First-principles data

compound, space group, case, functional, mean atomic volume [A^3/atom], observed
PrAlSn, I41md, -, SevenNet-0 (machine-learned potential), 26.3, -
tetragonal WSi2, I4/mmm, -, MACE-MPA-0 (machine-learned potential), 13.5, volume 13.48 Å³/atom (diffraction)
SSe5Sn2Ti, "P3m1, no. 156", under uniaxial strain of +1.5% in the [11-20] direction, r2SCAN+D3(BJ), 24.5, -
SSe2Zn3, "P3m1, no. 156", -, PET-OMat-S+D3(BJ) (machine-learned potential), 21.6, -
FeMoTi2, "P2/m, no. 10", under uniaxial strain of +1% in the [001] direction, MACE-MPA-0 (machine-learned potential), 14.8, -
AlInSb2, "R3m, no. 160", -, DFT (PBE), 33.1, -
InN5Sc4, "R-3m, no. 166", biaxially strained by +1.5% in the (0001) plane, PET-MAD-S 1.6 (machine-learned potential), 11.8, -
ClIInNa, "R3m, no. 160", at 2 GPa, PET-OMAD-S (machine-learned potential), 28.6, -
CaO6Zn5, "R3, no. 146", -, SevenNet-0 (machine-learned potential), 13.1, -
C7HfTi6, "R-3m, no. 166", -, PET-OMat-S (machine-learned potential), 10.6, -
O8Ru3W, "Pmmm, no. 47", -, DFT-LDA, 10.4, -
rock-salt HfN, Fm-3m, -, BLYP, 12.1, volume 11.53 Å³/atom (diffraction)
CIn2S, "P3m1, no. 156", biaxially strained by +1% in the (0001) plane, PBEsol+D3(BJ), 20.3, -
Ge2HfNiSi2, "F222, no. 22", -, DFT (PBE), 15.7, -
AlAsIn2P2, "P3m1, no. 156", biaxially strained by +3% in the (0001) plane, SevenNet-0 (machine-learned potential), 26.4, -
metallic silver (Ag), -, under uniaxial strain of +1.2% in the [110] direction, SCC-DFTB (tight binding), 19.3, unstrained Ag (Fm-3m): volume 17.06 Å³/atom (diffraction)
hawleyite (cadmium(II) sulfide), -, biaxially strained by +1.5% in the (111) plane, TPSS, 26.6, unstrained CdS (F-43m): volume 24.81 Å³/atom (diffraction)
zirconium(IV) selenide (ZrSe2), "Fm-3m, no. 225", -, r2SCAN+rVV10, 23.6, -
Ga8Se5S3, P3m1, -, MACE-MPA-0+D3(BJ) (machine-learned potential), 23.7, -
Fe2NiPt, "P2/m, no. 10", biaxially strained by -1.5% in the (001) plane, PET-OMat-S (machine-learned potential), 12.4, -
Co2Fe3Mn, "P-3m1, no. 164", biaxially strained by +1.5% in the (0001) plane, PET-OMat-S (machine-learned potential), 11.5, -
MoN2W, "P-3m1, no. 164", -, PET-OMAD-S (machine-learned potential), 9.9, -
L10 FeNi, "P4/mmm, no. 123", biaxially strained by -1% in the (001) plane, EAM (force field), 11.3, unstrained FeNi (P4/mmm): volume 11.49 Å³/atom (diffraction)
Cl6SnZr, "P-31m, no. 162", -, rev-vdW-DF2, 30.3, -
TiGeO4, Pnc2, -, DFT (PBE), 10.0, -
rutile hafnium dioxide, "P4_2/mnm, no. 136", biaxially strained by -2% in the (001) plane, DFT (PBE), 12.4, unstrained HfO2 (P21/c): volume 11.53 Å³/atom (diffraction)
Hg4Zn4S5Se3, Cm, -, MACE-MPA-0 (machine-learned potential), 24.8, -
Al2GaP3, "Cc, no. 9", -, GFN1-xTB (tight binding), 21.8, -
CdSeTeZn, "Pmm2, no. 25", biaxially strained by -1.6% in the (100) plane, SevenNet-l3i5+D3(BJ) (machine-learned potential), 27.9, -
AlMoN2, P-3m1, at 3 GPa, DFT (PBE), 9.2, -
layered α-lithium metaaluminate, -, -, rigid-ion Morse (force field), 7.9, LiAlO2 (P41212): volume 10.52 Å³/atom (diffraction)
ilmenite-type lithium metaniobate, "R-3, no. 148", -, SevenNet-l3i5 (machine-learned potential), 11.7, volume 11.26 Å³/atom (diffraction)